First-principles data

NdMn₄Bi₁₂ (Im3̄, No. 204) by DFT (PBE) -> length of lattice vector a 9.980 angstrom
Ga₂TeS (R3̄m, No. 166), +1% (101̄0) biaxial strain, out-of-plane dimension fixed by DFT (r2SCAN) -> N(E) within ~0.2 eV of E_F 0.436 states/eV per atom, mean Fermi velocity ⟨v_F⟩ 8.199 10⁵ m/s, strain energy per atom 1.868 meV/atom, average of the two in-plane principal stresses (tension taken as positive) 1.317 GPa
Eu₂GaAl₃ (R3̄m, No. 166), -2.25% (0001) biaxial strain, out-of-plane dimension fixed by DFT (PBEsol) (remark: doubtful) -> N(E) within ~0.2 eV of E_F 1.154 states/eV per atom, spin polarisation in the vicinity of the Fermi level 65.48 %
SnGeC14 (P-4m2), at 16 GPa by PET-OMAD-S (machine-learned potential) -> volume per atom 7.1 Å³/atom
zinc-blende BP by MACE-MPA-0 (machine-learned potential) (remark: without LO-TO splitting) -> highest-frequency Γ mode without LO–TO splitting 490 cm^-1 [experiment: highest zone-centre phonon 794 cm⁻¹ (zinc blende, 300 K, Raman scattering)]
RhCo4 (R-3m) by PET-OMat-S (machine-learned potential) (remark: without LO-TO splitting) -> highest-frequency Γ mode without LO–TO splitting 260 cm^-1
MgCd2SeTe2 (Cm), -1.5% uniaxial strain along [010] by DFT (PBEsol) -> volume per atom 31.5 Å³/atom
PtCoSi₄ (R3̄m, No. 166) by DFT (PBE) -> N(E) within ~0.2 eV of E_F 0.185 states/eV per atom
CdZnO₂ (P4̄m2, No. 115), +0.75% strain applied along the [100] axis by DFT (PBEsol) -> calculated E_g 0.00 eV
GaAl4BN6 (P3m1) by HSE06@PBE -> calculated E_g 4.81 eV
NbMoS₃Se (P3m1, No. 156), +1% strain applied along the [11̄00] axis by GFN1-xTB (tight binding) -> volume per atom 17.4 Å³/atom
Pd₃Ni₃Mn₂N₂ (P4mm, No. 99), +1.6% strain along the [001] axis, no transverse cell relaxation by DFT (PBE) -> N(E) within ~0.2 eV of E_F 0.664 states/eV per atom, spin polarisation in the vicinity of the Fermi level -42.92 %, largest single-site spin moment (m_max) 4.198 μ_B, strain energy per atom 2.209 meV/atom, σ (uniaxial, tension positive) 3.581 GPa